Calculations on TiMoN2 (P-3m1) with PBEsol (remark: without LO-TO splitting) yield a maximum zone-center phonon frequency (no LO-TO splitting) of 622 cm⁻¹.

With LDA, we obtain for a sheet of BN (+3% biaxial strain in its plane) (remark: without LO-TO splitting) a maximum zone-center phonon frequency (no LO-TO splitting) of 1234 cm⁻¹.

With PET-OMAD-S (machine-learned potential), we obtain for Pb2SSe (R-3m) (remark: without LO-TO splitting) a maximum zone-center phonon frequency (no LO-TO splitting) of 179 cm⁻¹.

Calculations on AlGa2P3 (I-4m2) ((001) in-plane biaxial strain of -2.4%, no out-of-plane cell relaxation) with GFN1-xTB (tight binding) (remark: without LO-TO splitting) yield a maximum zone-center phonon frequency (no LO-TO splitting) of 418 cm⁻¹.

With LDA, we obtain for Al2NAs (Pmn21) (remark: without LO-TO splitting) a maximum zone-center phonon frequency (no LO-TO splitting) of 660 cm⁻¹.

With PET-OMat-S (machine-learned potential), we obtain for A15 OsMo3 (ε_biax = -2.4% in the (001) plane) (remark: without LO-TO splitting) a maximum zone-center phonon frequency (no LO-TO splitting) of 303 cm⁻¹.

With MACE-MPA-0 (machine-learned potential), we obtain for HgO (F-43m) (remark: without LO-TO splitting) a maximum zone-center phonon frequency (no LO-TO splitting) of 166 cm⁻¹.

With PET-OMat-S (machine-learned potential), we obtain for Ni2Co2GeSi3 (Pm) (remark: without LO-TO splitting) a maximum zone-center phonon frequency (no LO-TO splitting) of 399 cm⁻¹.

With PBEsol+D3(BJ), we obtain for chalcopyrite GaCuSe2 (under uniaxial strain of -1% in the [001] direction) (remark: without LO-TO splitting) a maximum zone-center phonon frequency (no LO-TO splitting) of 258 cm⁻¹. Experimentally, unstrained GaCuSe2 (chalcopyrite, I-42d) has a highest zone-centre phonon of 273 cm⁻¹ (single crystal, E mode, Raman).

Calculations on CaF2 (P42/mnm) (external pressure of 2.5 GPa) with PBEsol (remark: without LO-TO splitting) yield a maximum zone-center phonon frequency (no LO-TO splitting) of 451 cm⁻¹. In the lab, CaF2 (fluorite, Fm-3m) at ambient pressure shows a highest zone-centre phonon of 320 cm⁻¹ (Raman spectroscopy).

Calculations on 1T-SnSe2 (P-3m1) (at 8 GPa) with LDA (remark: without LO-TO splitting) yield a maximum zone-center phonon frequency (no LO-TO splitting) of 245 cm⁻¹.

With PBE, we obtain for Zn2CdMgO4 (Amm2) ((001) in-plane biaxial strain of +2.4%, no out-of-plane cell relaxation) (remark: without LO-TO splitting) a maximum zone-center phonon frequency (no LO-TO splitting) of 524 cm⁻¹.

Calculations on cubic CdSe (F-43m) (under uniaxial strain of +1.5% in the [001] direction) with PBE (remark: without LO-TO splitting) yield a maximum zone-center phonon frequency (no LO-TO splitting) of 157 cm⁻¹. As measured, unstrained CdSe (zincblende, F-43m) has a zone-centre TO phonon of 169 cm⁻¹ (300 K).

Calculations on Ga4ZnHgS8 (C2) with PET-OMAD-S (machine-learned potential) (remark: without LO-TO splitting) yield a maximum zone-center phonon frequency (no LO-TO splitting) of 353 cm⁻¹.

Calculations on YSc2N3 (Immm) with LDA (remark: without LO-TO splitting) yield a maximum zone-center phonon frequency (no LO-TO splitting) of 562 cm⁻¹.

Calculations on TiSnS4 (P-3m1) (+2.4% biaxial strain in the (0001) plane) with MACE-MPA-0+D3(BJ) (machine-learned potential) (remark: without LO-TO splitting) yield a maximum zone-center phonon frequency (no LO-TO splitting) of 342 cm⁻¹.

With MACE-MPA-0+D3(BJ) (machine-learned potential), we obtain for PbBaCs2Cl6 (P4/mmm) (remark: without LO-TO splitting) a maximum zone-center phonon frequency (no LO-TO splitting) of 259 cm⁻¹.

With PET-MAD-S 1.6 (machine-learned potential), we obtain for ordered Ta0.5Nb0.5N (P-6m2) ((11-20) in-plane biaxial strain of +3%, no out-of-plane cell relaxation) (remark: without LO-TO splitting) a maximum zone-center phonon frequency (no LO-TO splitting) of 608 cm⁻¹.

With SevenNet-l3i5 (machine-learned potential), we obtain for Hf2LaRbO6 (P4/mmm) (remark: without LO-TO splitting) a maximum zone-center phonon frequency (no LO-TO splitting) of 742 cm⁻¹.

With GFN1-xTB (tight binding), we obtain for AlGaInAs3 (P3m1) (remark: without LO-TO splitting) a maximum zone-center phonon frequency (no LO-TO splitting) of 326 cm⁻¹.

With PBEsol, we obtain for Al2Ni (Immm) (ε_biax = -0.8% in the (001) plane) (remark: without LO-TO splitting) a maximum zone-center phonon frequency (no LO-TO splitting) of 459 cm⁻¹.

With LDA, we obtain for AgSrAs (P63/mmc) (under uniaxial strain of -1.2% in the [1-100] direction) (remark: without LO-TO splitting) a maximum zone-center phonon frequency (no LO-TO splitting) of 197 cm⁻¹.

With WC, we obtain for FeNbSb half-Heusler (remark: without LO-TO splitting) a maximum zone-center phonon frequency (no LO-TO splitting) of 266 cm⁻¹.

Calculations on cubic BiK3 with LDA (remark: without LO-TO splitting) yield a maximum zone-center phonon frequency (no LO-TO splitting) of 118 cm⁻¹.